[DFT-HSE06] BaCu2P4 (Fddd), (010) surface, 5.0 Å film (remark: doubtful: it includes the strain energy of another functional's geometry): γ_surf = 0.65 J m⁻²
[DFT (LDA)] CrPd2Au6(001) surface (C2/m, monoclinic), thickness t = 12.1 Å (remark: not the ground state): workfunction = 5.31 eV
[DFT-r2SCAN] TiTaCu(100) surface (P4/nmm, tetragonal), thickness t = 6.4 Å: density of states N(E) averaged over approximately E_F ± 0.2 eV = 0.935 states/eV per atom
[r2SCAN+rVV10] RbKAlF5 (Pmmm, orthorhombic), neutral Al vacancy, supercell size: 32 atoms, reference: pure elements: E_form = 17.96 eV
[PBE0-1/3] MgIn2S2Te2 (C2, monoclinic): Debye temperature from elastic constants = 197.1 K
[r2SCAN+rVV10] NiGeO3 (R-3, rhombohedral): V/N = 9.5 Å3/atom
[r2SCAN+rVV10] KAgRuCl6 (P312, trigonal), neutral Ag interstitial, simulation box of 27 atoms: M_tot per cell = 5 Bohr magnetons, largest local spin magnetic moment μ_spin = 1.101 Bohr magnetons
[DFT-r2SCAN] Y3ScAg2(110) surface (P4/mmm, tetragonal), thickness t = 10.1 Å: density of states N(E) averaged over approximately E_F ± 0.2 eV = 1.053 states/eV per atom
[DFT-PBEsol] Ba4P2O(110) surface (Cmce, orthorhombic), thickness t = 6.5 Å: γ_surf = 0.48 J m⁻²
[SCAN+rVV10] RuTlF6(11-20) surface (R-3m, rhombohedral), thickness t = 7.7 Å (remark: doubtful: it includes the strain energy of another functional's geometry): γ_surf = 0.15 J m⁻²
[DFT (LDA)] Rb2LiVF6 (Fm-3m): spin polarization P close to the Fermi level = 100 %, largest local spin magnetic moment μ_spin = 1.807 Bohr magnetons
[DFT-PBEsol] CaTcF6 (Fm-3m, cubic): calculated bandgap energy = 0.00 eV
[DFT-HSE06] Ga5PAs4 (I-4m2), (100) surface, 4.0 Å film: calculated bandgap energy = 2.27 eV; vs measured: bulk Ga5PAs4 (alloy, F-43m): band gap 1.62 eV (300 K)
[PET-OMat-S (machine-learned potential)] Mg3Sc4Rh(110) surface (P4/mmm, tetragonal), thickness t = 11.5 Å: γ_surf = 1.01 J m⁻²
[DFT-HSE06] HgZn3Se2Te2 (P3m1, trigonal), P replacing Se (next to 4 Zn), site fraction 1/8: calculated maximum gap around the Fermi energy = 0.942 eV, calculated E_gap (HOMO-LUMO) = 0.000 eV
[DFT-r2SCAN] Ni2AuSn2 (P3m1, trigonal), neutral Ni antisite on the Au site, simulation box of 30 atoms: density of states N(E) averaged over approximately E_F ± 0.4 eV = 0.406 states/eV per atom
[HISS] Ga3Al3P4As2 (Pm, monoclinic), Sb replacing As (next to 1 Al and 3 Ga), site fraction 1/4: calculated maximum gap around the Fermi energy = 2.030 eV, calculated E_gap (HOMO-LUMO) = 2.030 eV
[OFR2] CaCu3Sn4O12 (Im-3), neutral Sn vacancy, 40-atom cell, from the pure elements (remark: doubtful: it includes the strain energy of another functional's geometry): E_form = 6.59 eV
[DFT-HSE06] CoNiSi (Pnma, orthorhombic), Pd replacing Si, site fraction 1/8: density of states N(E) averaged over approximately E_F ± 0.4 eV = 0.283 states/eV per atom, spin polarization P close to the Fermi level = -8.24 %, M_tot per cell = 12.54 Bohr magnetons, largest local spin magnetic moment μ_spin = 1.682 Bohr magnetons
[MACE-MPA-0 (machine-learned potential)] RhPt3In (Cmcm), (001) surface, 7.9 Å film: γ_surf = 1.69 J m⁻²
[DFT-HSE06] AuCu3 (I4/mmm): density of states N(E) averaged over approximately E_F ± 0.4 eV = 0.236 states/eV per atom
[DFT-HSE06] La2Zn3InAl4 (P-4m2, tetragonal): density of states N(E) averaged over approximately E_F ± 0.4 eV = 0.199 states/eV per atom
[PET-OMat-S (machine-learned potential)] Ti3NiS6 (R-3, rhombohedral): V/N = 17.0 Å3/atom; vs measured: volume 16.95 Å³/atom (diffraction)
[DFT-r2SCAN] V3Al(110) surface (Fm-3m, cubic), thickness t = 6.4 Å: mean nearest-neighbor separation = 2.540 Å, slab thickness between the outermost nuclei = 4.362 Å, minimum interatomic distance = 2.489 Å